Calculated properties

## SrO₂ (strontium peroxide) [Cmcm], +2.25% uniaxial strain parallel to [001]
r²SCAN+D3(BJ) results
theoretical direct band gap: 3.415 eV

## HfLuO₆Sb [P312]
HSE06 results
theoretical direct band gap: 4.983 eV

## O₈Sr₆Zr [Fm3̄m], +1.5% uniaxial strain parallel to [111]
HSE06 results
theoretical direct band gap: 5.243 eV

## LuScO2S [P4mm], on the lattice of LaScO2S
PBEsol results
theoretical direct band gap: 3.088 eV

## Sc3AlN4 [Pm-3m], at 8 GPa
r2SCAN results
theoretical direct band gap: 0.745 eV

## KSe₂Y [R3m]
LDA (VWN) results
theoretical direct band gap: 2.613 eV

## chalcopyrite silver thiogallate, (001)-plane biaxial strain: -4.5%
HSE06 results
theoretical direct band gap: 2.257 eV
experiment: unstrained AgGaS2 (I-42d): band gap 2.56 eV

## Sb₂Se₅Sn [P1], (001)-plane biaxial strain: -0.8%
evGW@r²SCAN results
theoretical direct band gap: 2.734 eV

## AgCl₅Li₄ [R3m], -2% uniaxial strain parallel to [11̄00]
evGW0@r²SCAN results
theoretical direct band gap: 5.477 eV

## CdSe₂Zn [P4̄m2]
SCAN results
theoretical direct band gap: 1.171 eV
experiment: CdSe2Zn (alloy, F-43m): band gap 2.1 eV (experimental value quoted from Adachi's 2009 compilation)

## RuSSb [P2₁/c]
DD-r²SCANH results
theoretical direct band gap: 1.516 eV

## F₆ScTl [R3̄]
WC results
theoretical direct band gap: 4.255 eV